Calculated properties

Crystal	Symmetry	Case	Functional	Remark	Result	measured
Zr3TeCl7	P3m1	-	r2SCAN+rVV10	the magnetic order is undecided	magnetic moment per atom 0.27 Bohr magnetons per atom	-
MgTi	No. 129	-	DFT-r2SCAN	-	computed E<sub>g</sub> 0.00 eV	-
copper(I) vanadate	No. 121	-	r2SCAN+rVV10	-	magnetic moment per atom 0.00 Bohr magnetons per atom	-
RaSr<sub>3</sub>Ti<sub>4</sub>O<sub>12</sub>	No. 107	-	DFT-HSE06	-	computed E<sub>g</sub> 3.35 eV	-
half-Heusler MgCuBi	-	-	DFT-PBEsol	-	shear modulus 32 GPa; elastic modulus (E) 82 GPa	-
Ca2Rh3In	R-3m	-	DFT-r2SCAN	-	K<sub>0</sub> 110 GPa	-
Sc<sub>2</sub>TiIr<sub>5</sub>B<sub>2</sub>(100) surface	No. 127	-	DFT-r2SCAN	-	E<sub>surf</sub> 2.63 J/m²	-
SrCaGe	Pnma	-	DD-RSH-CAM with spin-orbit coupling	-	computed E<sub>g</sub> 0.80 eV	-
ordered InSb<sub>0.5</sub>As<sub>0.5</sub>	No. 115	-	DFT-HSE06	-	computed E<sub>g</sub> 0.14 eV	InSb0.5As0.5 (alloy, zinc blende, F-43m): band gap = 0.11 eV (film, 5 K, magneto-infrared transmission)
InSn2I5	I4/mcm	-	DFT-r2SCAN	-	computed E<sub>g</sub> 1.57 eV	-
Hg<sub>2</sub>CdO<sub>2</sub>(SO<sub>4</sub>)	No. 2	-	r2SCAN+rVV10	-	magnetic moment per atom 0.00 Bohr magnetons per atom	-
Fe<sub>3</sub>Ir<sub>13</sub>	No. 229	-	DFT-r2SCAN	the magnetic order is undecided	maximum local moment m<sub>max</sub> 3.26 μB; magnetization 0.17 T; abs((N_↑ − N_↓)/(N_↑ + N_↓)) at E<sub>F</sub> 1 %; min(E<sub>non</sub>-FM) − E<sub>FM</sub> -81 meV per magnetic atom	-
TbTiPH	No. 129	-	DFT-r2SCAN	4f moments left out; the magnetic order is undecided	magnetic moment per atom 0.00 Bohr magnetons per atom	-
In<sub>4</sub>SnSe<sub>4</sub>	No. 205	interstitial copper atom	the study of a defect (r2SCAN, against HSE06's band edges)	-	E<sub>form</sub> (mid-gap Fermi level, growth conditions favoring the defect) 0.78 eV; midgap interstitial formation energy E<sub>form</sub> relative to the elemental phase 0.78 eV	-
scheelite-type strontium tungstate	-	-	r2SCANh	-	magnetic moment per atom 0.00 Bohr magnetons per atom	-
SrCrReO<sub>6</sub>	No. 149	-	DFT-r2SCAN	-	computed E<sub>g</sub> 1.02 eV	-
samarium(III) bromide	No. 63	without spin polarization	r2SCAN+rVV10	-	volume 29.1 Å3/atom	-
Cd4ZnS5	I-4m2	(001) surface	r2SCAN+rVV10	-	E<sub>surf</sub> 0.73 J/m²	-
Y3Ge2	P4/mbm	(100) surface	DFT-r2SCAN	-	work function 3.25 eV	-
SmPd2Ga2	I4/mmm, tetragonal	-	DFT-r2SCAN	-	theoretical density 8.96 g/cc; formation energy with respect to competing phases 26 meV/atom; density of states at the Fermi energy 0.67 per eV per atom	-
α-cristobalite silicon dioxide	No. 92	plane: (0 0 1), along: 1 0 0	DFT-r2SCAN	-	ideal shear strength (ISS) 4.5 GPa; shear strain at peak stress 6 %	-
Ca<sub>2</sub>CuSi<sub>3</sub>	No. 69	-	DFT-r2SCAN	-	volume 20.2 Å3/atom	-
antimony triazide	No. 2	-	DFT-r2SCAN	-	high-frequency dielectric constant ε<sub>∞</sub> (r2SCAN) 3.85	-
ordered Hf<sub>0.5</sub>Zr<sub>2.5</sub>C<sub>2</sub>(100) surface	No. 12	-	DFT-r2SCAN	-	work function 3.11 eV	-